Calculated properties

Formula & Symmetry & System & Method & Remark & Formation energy from the elements [eV atom⁻¹] & experimental value \\
\hline
tetragonal ScCdInC2 & P-4m2, No. 115 & - & DFT (PBE) & - & 0.73 & - \\
tetragonal TiNbRu4Al2 & P4/mmm, No. 123 & 1 + 1 superlattice & revPBE & doubtful: it includes the strain energy of another functional's geometry & -0.65 & - \\
hexagonal HfSiC2 & P63mc, No. 186 & - & DFT (PBEsol) & - & -0.06 & - \\
trigonal Li2CuHgSb2 & P3m1, No. 156 & 4 + 4 superlattice & SevenNet-0 (machine-learned potential) & - & -0.28 & - \\
platinum(IV) selenide (PtSe2) & - & ultrathin sheet & PET-OMAD-S+D3(BJ) (machine-learned potential) & - & -0.14 & - \\
orthorhombic In3PAs2 & Imm2, No. 44 & - & PBE+D3 & - & -0.25 & - \\
tetragonal Sn4TeSSe2 & P4/mmm, No. 123 & 1 + 1 superlattice & DFT (r2SCAN) & doubtful: it includes the strain energy of another functional's geometry & -0.35 & - \\
hexagonal Ti2InN & P63/mmc, No. 194 & - & DFT (r2SCAN) & - & -1.23 & - \\
rhombohedral HfTiCO & R3m, No. 160 & - & DFT (PBEsol) & - & -1.88 & - \\
trigonal GaB2N3 & P3m1, No. 156 & - & MACE-MPA-0 (machine-learned potential) & - & -0.64 & - \\
hexagonal WAl5 & P6322, No. 182 & - & PET-MAD-S 1.6 (machine-learned potential) & - & -0.18 & - \\
monoclinic RuPtNi2Si2Ge2 & Pm, No. 6 & 1 + 1 superlattice & MACE-MPA-0 (machine-learned potential) & - & -0.44 & - \\
rhombohedral AlGaCO & R3m, No. 160 & 4 + 4 superlattice & DFT (r2SCAN) & doubtful: it includes the strain energy of another functional's geometry & -0.91 & - \\
monoclinic ordered Zr0.5Ti0.5Si & P21/m, No. 11 & - & DFT (PBE) & doubtful: it includes the strain energy of another functional's geometry & -0.84 & - \\
Be2Br3Cl & Cm & - & r²SCAN+D3(BJ) & - & -1.40 & - \\
tetragonal MgSc2O4 & I4/mmm, No. 139 & - & DFT (PBEsol) & - & -2.96 & - \\
monoclinic TaNbMo2S8 & Pm, No. 6 & 2 + 2 superlattice & rVV10 & - & -1.06 & - \\
Ag3Au3In2 & P-6m2 & - & PET-OMAD-S (machine-learned potential) & - & -0.10 & - \\
HCdOCl & P63mc & - & DFT (PBE) & doubtful: it includes the strain energy of another functional's geometry & -1.09 & formation enthalpy = -498 kJ/mol (powder, 298 K, observed value from the National Bureau of Standards thermochemical tables) \\
trigonal ordered CdS0.5Se0.5 & P3m1, No. 156 & - & DFT (PBEsol) & - & -0.58 & - \\
KLaRu2O6 & P4/mmm & - & DFT (PBE) & doubtful: it includes the strain energy of another functional's geometry & -1.68 & - \\
orthorhombic Au2AgIn & Pmm2, No. 25 & - & PBE+D4 & - & -0.13 & - \\
rhombohedral CdHgSeTe & R3m, No. 160 & - & PET-MAD-S 1.6 (machine-learned potential) & - & -0.45 & - \\
Ni4SiGe3 & Pm & - & DFT (LDA) & doubtful: it includes the strain energy of another functional's geometry & -0.41 & - \\
BiSbSeTe2 & - & ultrathin sheet & PBE+D3(BJ) & - & -0.16 & - \\
indium(II) telluride (InTe) & - & ultrathin sheet & PBE+D3(BJ) & - & -0.20 & - \\
hexagonal chromium(III) nitride (CrN) & P63/mmc, No. 194 & - & vdW-DF & doubtful: it includes the strain energy of another functional's geometry & -0.60 & CrN (fcc, Fm-3m): formation enthalpy = -123.5 kJ/mol (298 K) \\
tetragonal strontium magnesium tetrafluoride (SrMgF4) & P4/mmm, No. 123 & - & r²SCAN+SOC & doubtful: it includes the strain energy of another functional's geometry & -3.85 & - \\
trigonal In3GaTe2S2 & P3m1, No. 156 & - & r²SCAN+D3(BJ) & - & -0.55 & - \\
rhombohedral Th2Sn3Bi3 & R-3m, No. 166 & 2 + 2 superlattice & DFT (PBEsol) & - & -0.46 & - \\
rhombohedral Cs2WBr3Cl3 & R-3m, No. 166 & 2 + 2 superlattice & MACE-MPA-0 (machine-learned potential) & - & -1.42 & - \\
monoclinic WMoP2Sb2 & Cm, No. 8 & - & MACE-MPA-0 (machine-learned potential) & - & -0.06 & - \\